Computed values

HSE06 run on ScAsO3 (R3m) finished: unit-cell parameter a = 5.733 Å, c = 7.673 Å, ρ = 3.829 g/cm³, mean nearest-neighbor separation = 1.843 Å, As–neighbour distance averaged over the 3 closest atoms = 1.798 Å
PBEsol0 run on Cd7Se5Te2 (I-4m2), neutral Te-site vacancy, 28-atom cell finished: theoretical maximum bandgap in the neighbourhood of the Fermi energy = 1.875 eV, theoretical highest occupied to lowest unoccupied eigenvalue gap = 1.875 eV
PET-MAD-S 1.6 (machine-learned potential) run on D019 trititanium aluminide, (10-11) slab, 10.1 Å film finished: E_surf = 2.40 J m⁻²
PBEsol run on Ag4Ca3Sr (P4/mmm) finished: volume = 25.2 Å3/atom
r2SCAN+rVV10 run on Mn2V6Ti (C2/m), (100) slab, 17.6 Å film finished: density of electronic states g(E) within roughly 0.2 eV on either side of the Fermi level = 1.061 states/eV per atom
r²SCAN run on Au3PdNi3La2 (Cm) finished: formation energy per atom = -0.52 eV/atom
r²SCAN run on V4InAlC2 (P-6m2), (11-20) surface, 7.3 Å film finished: workfunction = 3.88 eV
PBEsol run on Sn2Au2Pd (C2/c), (001) slab, 9.8 Å film finished: E_surf = 0.92 J m⁻²
PBEsol run on FeSc2Mg (P4/mmm), (110) slab, 11.0 Å film finished: E_surf = 1.52 J m⁻²
PBEsol+U run on TiTl3OF5 (P1), neutral Tl-site vacancy (site 3 of 3), 30-atom cell finished: total magnetization of the cell = 1.001 Bohr magnetons, largest single-site spin moment (m_max) = 0.319 Bohr magnetons
r2SCAN+SOC run on Ag3PTe4 (Pmn21), (100) slab, 13.0 Å film (remark: doubtful: it includes the strain energy of another functional's geometry) finished: E_surf = 0.26 J m⁻²
rVV10 run on AsTe (P-3m1) finished: unit-cell parameter a = 4.124 Å, c = 23.01 Å
PBEsol run on B4AlSbP2As2 (Imm2) finished: density of electronic states g(E) within roughly 0.4 eV on either side of the Fermi level = 0.120 states/eV per atom
PBEsol run on chromium titanium aluminum carbide (TiCr2AlC2) (P63/mmc), substitutional Si on the C site, 1 in 16 finished: density of electronic states g(E) within roughly 0.4 eV on either side of the Fermi level = 0.671 states/eV per atom, spin polarization near the Fermi level = 9.97 %, total magnetization of the cell = 8.236 Bohr magnetons, largest single-site spin moment (m_max) = 0.813 Bohr magnetons
PBEsol run on IrMn3Si (P213) finished: unit-cell parameter a = 6.253 Å, ρ = 10.46 g/cm³, mean nearest-neighbor separation = 2.426 Å, minimum nearest-neighbour distance = 2.361 Å; vs expt.: a = 6.491 Å (5 K, neutron powder diffraction)
BEEF-vdW run on MnTa3 (P4/mmm), (110) slab, 8.8 Å film finished: density of electronic states g(E) within roughly 0.2 eV on either side of the Fermi level = 1.014 states/eV per atom